Simulation summary

According to the RPA on formation and cohesion (on PBEsol's orbitals), Y₂RhIr₄AlB₂ in P4/mbm has a RPA energy of formation ΔEf of -0.87 eV per atom.

At the r2SCAN+rVV10 level, Ta3Ni11Se2 in I4/mmm shows an enthalpy of formation of -0.28 eV per atom.

According to r²SCAN, Sr2CrIrO6 in I4/m has a maximum atomic magnetic moment μ_max of 2.15 μB, a saturation magnetization of 0.10 T, an absolute value of the spin polarization at EF of 100 % and a FM stabilisation energy against the most favourable competing order of 36 meV per magnetic atom.

According to r2SCAN+U, lutetium cobaltite (LuCoO₃) in P3̄m1 has an enthalpy of formation of -2.48 eV per atom.

At the r2SCAN+rVV10 level, Ba₂Cu₃O₄Cl₂ in I4/mmm shows a maximum atomic magnetic moment μ_max of 0.64 μB, a saturation magnetization of 0.00 T and a FM stabilisation energy against the most favourable competing order of -53 meV per magnetic atom. Experimentally, it has an ordered moment of 0.61 μB (for Cu, the larger of two copper sites' nearly equal moments, at 5 K, by neutron diffraction, on a powder).

At the r²SCAN level, LaPd₂B₂C in I4/mmm shows a mass density of 7.93 g/cm3, a decomposition energy (negative if stable) of 29 meV per atom, a crystal binding energy relative to isolated atoms of 5.93 eV per atom and a density of states at the Fermi level of 0.32 per eV per atom.

According to HSE06 with spin-orbit coupling, LiAuF6 in R-3 has a calculated VBM–CBM gap of 4.29 eV.

At the HSE06 level, Li₅Mg₃MoO₈F in P31m shows a calculated direct gap Eg^dir of 4.00 eV.

At the r²SCAN level, cubic perovskite cesium cadmium bromide shows a bulk elastic modulus of 29 GPa.

At the r²SCAN level, Fe₂IrO₆ in P4₂/mnm (remark: the magnetic order is undecided) shows a magnetic moment per atom of 0.00 μ_B/atom.

At the r2SCAN linear response level, BaFe₂PdO₅ in Pmma (transition: Néel) shows a Curie-Weiss temperature from linear response of -1291 K, a spin-wave bandwidth (linear response) of 142 meV and a spin-wave velocity vsw from linear-response theory of 56.0 km s⁻¹.

According to r²SCAN, cesium hexafluorostannate (Cs₂SnF₆) in P3̄m1 has a bulk elastic modulus of 25 GPa.

According to r2SCAN+rVV10, RhMoCl6 in P2/c has a mass density of 3.78 g/cm3, a decomposition energy (negative if stable) of 4 meV per atom and a crystal binding energy relative to isolated atoms of 3.56 eV per atom.

At the GGA-PBE level, potassium peroxide (KO) in Immm shows a mass density of 2.30 g/cm3, a decomposition energy (negative if stable) of -77 meV per atom and a crystal binding energy relative to isolated atoms of 3.05 eV per atom. When KO (Cmce) is measured, the density is 2.4 g/cm³.

According to r²SCAN, NaLaCr₂O₈ in I4̄ has an enthalpy of formation of -2.39 eV per atom.

At the HSEsol level, LaAcCu2Te4 in C2/m shows a volume per atom of 30.3 Å^3/atom.

At the r2SCAN+rVV10 level, UMn₆Sn₆ in P6/mmm shows a magnetic moment per atom of 1.34 μ_B/atom.

At the r²SCAN level, Na₂Ca₃Si₃O₁₀ in C2/c shows an enthalpy of formation of -3.07 eV per atom.

At the HSE06 level, RbScCr₂O₈ in P3̄m1 shows a calculated VBM–CBM gap of 3.70 eV.

According to r²SCAN, Sr₂Ni₃Sn₃O₁₂ in C2 has an enthalpy of formation of -1.83 eV per atom.

At the r²SCAN level, KLi(N3)2 in C2/c shows a K of 20 GPa, a modulus of rigidity of 9 GPa and a tensile modulus of 23 GPa.

According to r²SCAN, V₄C₃ in Pm3̄m has a magnetic moment per atom of 0.08 μ_B/atom.

At the r2SCAN+rVV10 level, RbCaAs in Pnma shows a volume per atom of 31.4 Å^3/atom.

According to r²SCAN, NiVO₃ in C2/m has a magnetic moment per atom of 0.00 μ_B/atom.